Simulation summary

LaAsSe3 (P21/m) was studied in PBE, where its volume equals 26.1 Å³ per atom.

Within MACE-MPA-0 (machine-learned potential), monoclinic ordered AgCl0.8Br0.2 (C2/m, monoclinic) is found to have a volume of 22.8 Å³ per atom.

rock-salt ScS was studied in PET-OMAD-S (machine-learned potential), where its volume equals 17.0 Å³ per atom. Experimentally, ScS (Fm-3m) has a volume of 17.23 Å³/atom (diffraction).

Within PBE+D3(BJ), orthorhombic ordered Ge0.5Si0.5O2 (Cmmm, orthorhombic) is found to have a volume of 8.8 Å³ per atom.

tetragonal ordered InSb0.5As0.5 (P-4m2, tetragonal) (at 4 GPa) was studied in MACE-MPA-0 (machine-learned potential), where its volume equals 30.5 Å³ per atom.

tetragonal ordered Cd0.5Zn0.5S (P-4m2, tetragonal) was studied in PBE, where its volume equals 23.0 Å³ per atom.

Within PBE, cubic PtPdSi (F-43m, cubic) (-3% uniaxial strain along [001]) is found to have a volume of 15.7 Å³ per atom.

Within PBE, AlInGa2Sb4 (Pm) (remark: doubtful: the k-mesh, or the interpolation on it, may be too coarse) is found to have a volume of 31.6 Å³ per atom.